PET-OMat-S (machine-learned potential) predicts that CuMo8 (No. 139) has an elastic modulus C44 of 50.40 GPa, a Poisson's ratio (Voigt–Reuss–Hill average) of 0.378, a polycrystalline longitudinal elastic wave velocity vl of 5.496 km/s, an aggregate shear-wave velocity VS of 2.431 km/s and a Debye temperature from elastic wave velocities of 328.0 K. MACE-MPA-0 (machine-learned potential) gives Ag2CuAl4 (R3m) an elastic modulus C44 of 30.63 GPa, a Poisson's ratio (Voigt–Reuss–Hill average) of 0.349, a polycrystalline longitudinal elastic wave velocity vl of 4.659 km/s, an aggregate shear-wave velocity VS of 2.241 km/s and a Debye temperature from elastic wave velocities of 298.2 K. r²SCAN gives In5Ga2Sb7 (R3m) an elastic modulus C44 of 21.23 GPa, a Poisson's ratio (Voigt–Reuss–Hill average) of 0.279, an empirical Vickers hardness estimate of 3.539 GPa, a polycrystalline longitudinal elastic wave velocity vl of 3.709 km/s, an aggregate shear-wave velocity VS of 2.054 km/s and a Debye temperature from elastic wave velocities of 211.5 K. MACE-MPA-0 (machine-learned potential) gives UAsSe (P4/nmm) an elastic modulus C44 of 52.95 GPa, a Poisson's ratio (Voigt–Reuss–Hill average) of 0.249, a polycrystalline longitudinal elastic wave velocity vl of 3.866 km/s, an aggregate shear-wave velocity VS of 2.236 km/s and a Debye temperature from elastic wave velocities of 264.3 K. MACE-MPA-0 (machine-learned potential) predicts that ZnHfO3 (No. 148) has an elastic modulus C44 of 16.33 GPa, a Poisson's ratio (Voigt–Reuss–Hill average) of 0.423, a polycrystalline longitudinal elastic wave velocity vl of 4.777 km/s, an aggregate shear-wave velocity VS of 1.743 km/s and a Debye temperature from elastic wave velocities of 258.2 K. GFN1-xTB (tight binding) predicts that Pb4SnSe2Te3 (No. 160) has an elastic modulus C44 of 113.4 GPa, a Poisson's ratio (Voigt–Reuss–Hill average) of 0.280, a polycrystalline longitudinal elastic wave velocity vl of 4.296 km/s, an aggregate shear-wave velocity VS of 2.374 km/s and a Debye temperature from elastic wave velocities of 261.0 K. PET-MAD-S 1.6+D3(BJ) (machine-learned potential) gives CaMgPb2P4 (I-4) an elastic modulus C44 of 23.64 GPa, a Poisson's ratio (Voigt–Reuss–Hill average) of 0.366, a polycrystalline longitudinal elastic wave velocity vl of 4.014 km/s, an aggregate shear-wave velocity VS of 1.847 km/s and a Debye temperature from elastic wave velocities of 203.4 K. PET-OMat-S (machine-learned potential) gives PbCrF6 (No. 148) an elastic modulus C44 of 13.55 GPa, a Poisson's ratio (Voigt–Reuss–Hill average) of 0.113, a polycrystalline longitudinal elastic wave velocity vl of 2.277 km/s, an aggregate shear-wave velocity VS of 1.504 km/s and a Debye temperature from elastic wave velocities of 188.0 K. MACE-MPA-0 (machine-learned potential) predicts that LaScO (No. 129) has an elastic modulus C44 of 5.17 GPa, a Poisson's ratio (Voigt–Reuss–Hill average) of 0.340, a polycrystalline longitudinal elastic wave velocity vl of 3.649 km/s, an aggregate shear-wave velocity VS of 1.798 km/s and a Debye temperature from elastic wave velocities of 203.7 K. PET-OMAD-S (machine-learned potential) gives CZGS (No. 111) an elastic modulus C44 of 47.80 GPa, a Poisson's ratio (Voigt–Reuss–Hill average) of 0.321, a polycrystalline longitudinal elastic wave velocity vl of 5.314 km/s, an aggregate shear-wave velocity VS of 2.726 km/s and a Debye temperature from elastic wave velocities of 345.8 K. Experiment gives Cu2ZnGeS4 (I-42m) a Debye temperature of 340 K (polycrystal, from elastic constants, from ultrasonic pulse-echo speeds of sound). SevenNet-0 (machine-learned potential) gives Co2NiMoO6 (R3) an elastic modulus C44 of 43.59 GPa, a Poisson's ratio (Voigt–Reuss–Hill average) of 0.359, a polycrystalline longitudinal elastic wave velocity vl of 5.896 km/s, an aggregate shear-wave velocity VS of 2.765 km/s and a Debye temperature from elastic wave velocities of 419.5 K. MACE-MPA-0 (machine-learned potential) predicts that PtAl2SnO6 (R3) has an elastic modulus C44 of 12.24 GPa, a Poisson's ratio (Voigt–Reuss–Hill average) of 0.417, a polycrystalline longitudinal elastic wave velocity vl of 5.245 km/s, an aggregate shear-wave velocity VS of 1.974 km/s and a Debye temperature from elastic wave velocities of 303.1 K.